Computed values

Cu3AuO2 (I4_132) / r2SCAN+U / ΔH_f: -0.44 eV atom⁻¹
boron nitride (P6_3/mmc) / HSE06 / ΔH_f: -1.33 eV atom⁻¹ [observed: BN (hexagonal, P63/mmc): formation enthalpy -254.4 kJ/mol, or -1.318 eV/atom (298 K)]
BiInTe2 (R-3m) / r2SCAN+rVV10 / G: 25 GPa / E-modulus: 61 GPa
BiWSbO6 (Pca2_1) / Meep, on r2SCAN+rVV10 with the gap of HSE06 / extinction ratio of the wire-grid polariser at a wavelength of 193 nm: 30.6 dB / TM transmittance of the wire-grid polarizer at 193 nm: 26 %
(010)-oriented TeOBr2 surface (Imm2) / r2SCAN+rVV10 / IP: 6.90 eV
Ir6Sn5Bi (P-6) / r2SCAN / ρ: 13.36 g/cm3 / cohesive energy E_c: 5.23 eV atom⁻¹ / density of states at the Fermi level: 0.223 per eV per atom
GaO (Pbca) / r2SCAN / ε_∞ (r2SCAN): 4.21
rock salt scandium nitride (Fm-3m) / r2SCAN's bands fitted to HSE06's (with spin-orbit coupling) / E_g used (HSE06+SOC): 0.91 eV
Ba3Ti3O6(BO3)2 (P31m) / r2SCANh / theoretical bandgap energy: 3.94 eV
NaBiP2Se6 (P2_1) / r2SCAN / ρ: 4.86 g/cm3 / formation energy ΔE_cp relative to the most competing phases: 15 meV/atom / cohesive energy E_c: 2.97 eV atom⁻¹
C15 ZrV2 (Fd-3m), no spin / r2SCAN / V/N: 16.4 Å³ per atom [observed: ZrV2 (Fd-3m): volume 17.15 Å³/atom (diffraction)]
Zn8(NH2)8ClF7 (P1) / TASK / theoretical bandgap energy: 5.64 eV
La2YTa3O12 (C2/c) / r2SCAN / V/N: 13.3 Å³ per atom
MoAlSi (P3_212) / r2SCAN / ρ: 5.90 g/cm3 / formation energy ΔE_cp relative to the most competing phases: 17 meV/atom / cohesive energy E_c: 5.03 eV atom⁻¹ / density of states at the Fermi level: 0.54 per eV per atom
Tl2AgAl3Si3O12 (P6_3) / r2SCAN / ρ: 4.63 g/cm3 / formation energy ΔE_cp relative to the most competing phases: 38 meV/atom / cohesive energy E_c: 5.76 eV atom⁻¹
AgAuSiSe3 (Cc) / r2SCAN+rVV10 / ΔH_f: -0.28 eV atom⁻¹
MgBeTe2 (I-42d) / HSE06 / theoretical direct gap E_g^dir: 2.86 eV / theoretical E_gap with SO coupling: 2.58 eV / ρ: 4.35 g/cm3 / formation energy ΔE_cp relative to the most competing phases: 39 meV/atom
(100)-oriented AgAuInGaTe3Se surface (P1) / r2SCAN / surface formation energy: 0.22 J m-2
TcAlGe (P4/nmm), temperature: 300 / r2SCAN / c-axis lattice thermal conductivity at 300 K from the Boltzmann transport equation with r2SCAN: 12.57 W/m-K / κ_L(isotopically pure)/κ_L(natural) − 1 (r2SCAN, 300 K): 6.9 %
GaAlTeSe (P6_3mc), scheme: MBD-FI, parts: layers / HSE06+TS (on r2SCAN+D4's structures, with its gain from restacking) / interlayer binding energy at the HSE06+TS level: 19.0 meV/Å^2
AgPd2Al5O8(OH)2 (P2/m) / r2SCAN / V/N: 9.5 Å³ per atom
Al4GeAs2Se (I-4) / r2SCAN / G: 40 GPa / E-modulus: 102 GPa
MgHg2Cd2Se5 (I-4m2) / r2SCAN+rVV10 / V/N: 28.1 Å³ per atom
MnGe3Te4 (R3m) / r2SCAN+rVV10 / total magnetic moment per atom: 0.00 μB/atom
CuBe2BSe4 (I-42m) / r2SCAN+rVV10 / ΔH_f: -0.56 eV atom⁻¹
SiSe2 (I-42d) / HSE06 / ΔH_f: -0.50 eV atom⁻¹ [observed: SiSe2 (phase not stated): formation enthalpy -177.6 kJ/mol (single crystal, 298.15 K, fluorine combustion calorimetry)]
orthorhombic lithium thiogallate / r2SCAN with the gap of HSE06, with independent particles / film extinction coefficient at 193 nm: 1.16 / real part of the film's complex refractive index at 193 nm: 2.82
Cd2GeAs4 (Pnma) / r2SCAN+rVV10 / total magnetic moment per atom: 0.00 μB/atom
SrAl2GeO6 (P2_1/c) / r2SCAN, without spin-orbit coupling, over all directions / electron effective mass m*: 0.43 m_e
Na2Cd3SnO6 (Fddd) / r2SCAN / ρ: 6.60 g/cm3 / formation energy ΔE_cp relative to the most competing phases: 10 meV/atom / cohesive energy E_c: 3.72 eV atom⁻¹
(010)-oriented Sm11Rh4Hg9 surface (Cmmm) / r2SCAN / surface formation energy: 1.00 J m-2
vanadyl phosphate (P4/nmm) / r2SCAN / incompressibility: 63 GPa